Computed values

compound  space group  case  measured  method  remark  result
USi2  I41/amd  (100) surface, 7.7 Å film  -  r2SCAN  -  surface energy 1.79 J/m²
CaF2-type Al2Pt  -  -  volume 17.20 Å³/atom (diffraction)  MACE-MPA-0 (machine-learned potential)  -  volume 17.4 Å³ per atom
Al2Co2Ti  R3m, no. 160  Au_Co defect (next to 6 Al and 6 Co), on 1 of 14 sublattice sites  -  PET-OMat-S (machine-learned potential)  -  substitution energy -0.06 eV
Sr2Cu4SnGe3  P-4m2  neutral Cu-on-Sn antisite, 40-atom cell, from the pure elements  -  HSE06  doubtful: it includes the strain energy of another functional's geometry  defect formation energy 0.48 eV
Rb2TcF6  P-3m1  neutral Rb interstitial, 27-atom cell, from the pure elements  -  PBEsol  -  defect formation energy 0.12 eV
RuAgKF6  P312, no. 149  -  -  HSE06  doubtful  theoretical widest gap near the Fermi level 2.364 eV
SrAuBi  F-43m  -  SrAuBi (P63/mmc): volume 28.80 Å³/atom (diffraction)  BLYP  -  volume 33.4 Å³ per atom
ordered ZrSe1.5Te0.5  Cc, no. 9  nanosheet, 2-layer  -  HSE06+D3  -  cleavage energy 0.22 J/m²
Ba2SrMnS6  Fm-3m  -  -  PBEsol  -  energy of formation -1.25 eV per atom
ZnMg2BN3  P6_3/mmc, no. 194  Li_Zn defect, on 1 of 6 sublattice sites  -  optB88-vdW  doubtful  net spin moment of the cell 0.200 μB; largest spin moment on one atom 0.050 μB
SnGaIr2Ba  P4/nmm, no. 129  Sn_Ir^× defect (4-fold site), 30-atom supercell, elemental reference states  -  BEEF-vdW  doubtful: it includes the strain energy of another functional's geometry  defect formation energy 1.35 eV
Zn4Mg4Ba3  I-42m, no. 121  Sr_Ba defect, on 1 of 9 sublattice sites  -  HISS  -  density of states within about 0.4 eV of the Fermi level 0.685 states/eV per atom